First-principles data

Compound; Space group; System; Functional; Remark; Result; experiment
chalcopyrite AgGaSe2; I-42d; -; DFT-LDA; -; lowest Γ-point phonon frequency excluding acoustic modes (imaginary reported as negative) 28.50 1/cm; -
TiIrGe; F-43m; -; r2SCAN meta-GGA; -; volume per atom 17.3 Å³ per atom; -
LaH2I; P-3m1; -; DFT-LDA; -; computed minimum direct energy gap 2.424 eV; -
Ti3Ga5; Pmmm; -; DFT-LDA; -; computed band gap 0.00 eV; -
ordered Mg0.25Zn0.75Te; Amm2; -; WC; -; E_f -0.41 eV atom⁻¹; -
Sn4S2SeTe; P4mm; -; r²SCAN0; doubtful; computed band gap 0.77 eV; -
WHfSi2; P2_1/m; -; optPBE-vdW; -; volume per atom 16.0 Å³ per atom; -
Ag2HgGeTe4; I-42m; -; PET-OMat-S+D3(BJ) (machine-learned potential); -; volume per atom 31.7 Å³ per atom; -
Ca2AuGa; Fm-3m; -; WC; -; K_0 49 GPa; -
MgCd4SeTe4; Imm2; lattice fixed to that of MgZn4SeTe4; HSE06 hybrid DFT; -; computed band gap 2.18 eV; -
NaAgCdGeSe4; I-4; +0.5% uniaxial strain along [100]; evGW@r²SCAN; -; computed minimum direct energy gap 2.206 eV; -
rhodium aluminide; P4/mmm; -; LAK; -; E_f -1.13 eV atom⁻¹; RhAl (Pm-3m): formation enthalpy -1.102 eV/atom (powder, direct synthesis calorimetry)
MgZrZn; P4/nmm; -; r²SCAN+SOC; -; N(E) within ~0.2 eV of E_F 0.541 states/eV per atom; -
LiLuNiSn; F-43m; -; HISS+SOC; -; computed band gap 0.50 eV; -
Ir4P4TeSe3; R3; -; DFT (PBEsol); -; E_f -0.64 eV atom⁻¹; -
KSePS; Cc; -; MACE-MPA-0 (machine-learned potential); -; maximum phonon frequency at Γ (simulation cell) 479.6 1/cm; -
C15 ZrCr2; Fd-3m; -; HSE03; -; N(E) within ~0.4 eV of E_F 0.610 states/eV per atom; -
MgIn2HfO6; R3; -; DFT (PBEsol); -; "lowest Γ-point phonon frequency excluding acoustic modes (imaginary reported as negative) 119.2 1/cm; ⟨ε_∞⟩ 4.504; mean long-wavelength refractive index 2.122; refractive index difference n_e − n_o -0.068"; -
Mg2ScPb; P4/mmm; -; HSE06 hybrid DFT; -; E_f -0.30 eV atom⁻¹; -
PdCu4In; F-43m; -; DFT-LDA; -; N(E) within ~0.2 eV of E_F 0.317 states/eV per atom; -
NaSnIrH6; P3m1; lattice fixed to that of NaPbIrH6; DFT (PBEsol); without LO-TO splitting; top zone-centre optical mode 1996 1/cm; -
BaHfP2O8; C2/m; [001] axis strained uniaxially by -0.75%; DFT-LDA; -; computed minimum direct energy gap 4.891 eV; -
HgPbS2; P-4m2; -; HSE06 hybrid DFT; doubtful: the cell and its end members may not have kept one structure; enthalpy of mixing ΔH_mix from the F-43m end members HgS and PbS 34.55 meV atom⁻¹; -
Hf4RhZn; P4/mmm; -; MACE-MPA-0 (machine-learned potential); -; "G_VRH 51.21 GPa; aggregate Young's modulus Y (VRH) 137.1 GPa; elastic stiffness constant C11 216.2 GPa; elastic stiffness constant C12 96.99 GPa; elastic stiffness constant C13 121.5 GPa; elastic stiffness constant C33 162.2 GPa"; -